## Mg2Co2Ta2O9 [P-3c1]
PBE+U results
ΔEf: -2.76 eV/atom

## cobaltous chloride (CoCl2) [C2/m]
HSE results
remark: not the ground state
calculated bandgap: 3.90 eV
experiment: CoCl2 (R-3m): optical gap 3.35 eV (single crystal, charge-transfer absorption edge)

## In2Ge2O7 [Fd-3m], +1% biaxial strain in the (001) plane
r²SCAN results
remark: doubtful
hole effective mass (harmonic mean over directions): 1.794 m₀

## diantimony trisulfide (Sb2S3) [R-3m], -1.2% biaxial strain parallel to (0001)
PET-OMat-S+D3(BJ) (machine-learned potential) results
mean atomic volume: 23.6 A^3/atom
experiment: unstrained Sb2S3 (Pnma): volume 24.22 Å³/atom (128 K, diffraction)

## cubic potassium metaniobate
GGA-PBEsol results
mean atomic volume: 12.7 A^3/atom
experiment: KNbO3 (P4mm): volume 12.98 Å³/atom (diffraction)

## Y2OTe2 [P-6m2]
r²SCAN results
mean atomic volume: 27.8 A^3/atom

## MgZnO2 [P3m1], +2% biaxial strain parallel to (0001)
PET-OMat-S (machine-learned potential) results
ΔE vs. the undeformed cell: 5.576 meV/atom
half-trace of the in-plane stress tensor (compression negative): 3.498 GPa

## gallium mononitride (GaN)
PET-OMat-S (machine-learned potential) results
ΔEf: -0.52 eV/atom
experiment: formation enthalpy -160 kJ/mol (298 K, thermochemical tables)

## SnGeTe2, sheet
LDA results
me*: 0.11 m₀

## Na2SbNO6 [R32]
GGA-PBEsol results
ρ: 3.196 g/cc
average nearest-neighbour interatomic distance: 1.707 angstrom
length of lattice vector a: 5.496 angstrom
lattice constant c: 16.55 angstrom
average distance from the Sb site to its 3 nearest neighbors: 1.848 angstrom

## TiCu [R-3m]
GGA-PBEsol results
electronic density of states near the Fermi level (within about 0.2 eV): 1.232 states/eV per atom
avg. Fermi velocity vF: 3.235 10⁵ m/s

## rock-salt indium(II) telluride, at 4 GPa
AM05 results
electronic density of states near the Fermi level (within about 0.2 eV): 0.412 states/eV per atom

## CaBi2SnO6 [R-3], +1.5% biaxial strain in the (0001) plane
SCAN results
remark: doubtful
hole effective mass (harmonic mean over directions): 3.760 m₀

## CdZnS2 [P-4m2], +1% biaxial strain in the (110) plane, other dimensions held
GGA-PBE results
remark: without LO-TO splitting
highest phonon wavenumber at q = 0 (without LO–TO splitting): 285 cm⁻¹

## cubic tripotassium antimonide, at 2 GPa
r²SCAN results
me*: 0.19 m₀

## PtPd [I41/amd], under +1.2% shear between [001] and [110]
EAM (force field) results
ΔE vs. the undeformed cell: 0.587 meV/atom
shear stress component: 1.064 GPa

## WCrAlC [P63mc]
GGA-PBEsol results
mean atomic volume: 12.0 A^3/atom

## In3AlN4 [Pm], -1.5% strain applied along the [010] axis
GGA-PBE results
ΔE vs. the undeformed cell: 1.937 meV/atom
uniaxial stress (tension positive): -2.693 GPa

## bismuth sulphide (Bi2S3) [Pnma], lattice parameters set to Bi2Se3 values
GGA-PBE results
average nearest-neighbour interatomic distance: 2.639 angstrom
mean radius of the first coordination shell around the sulfur site: 2.913 angstrom

## WZ aluminium arsenide
GGA-PBEsol results
mean atomic volume: 22.9 A^3/atom
experiment: AlAs (F-43m): volume 22.67 Å³/atom (diffraction)

## TeMoSe6 [P4/mmm]
GGA-PBE results
ρ: 4.020 g/cc
average nearest-neighbour interatomic distance: 2.505 angstrom
length of lattice vector a: 7.444 angstrom
lattice constant c: 5.199 angstrom
average distance from the Se site to its 2 nearest neighbors: 2.621 angstrom

## rock-salt NbC [Fm-3m]
r²SCAN results
electronic density of states near the Fermi level (within about 0.2 eV): 0.354 states/eV per atom
avg. Fermi velocity vF: 8.450 10⁵ m/s

## aluminium (Al)
GGA-PBEsol results
mean atomic volume: 16.2 A^3/atom
experiment: volume 16.60 Å³/atom (diffraction)

## zirconium titanate (ZrTiO4) [Pmmn]
r²SCAN results
remark: doubtful
hole effective mass (harmonic mean over directions): 1.211 m₀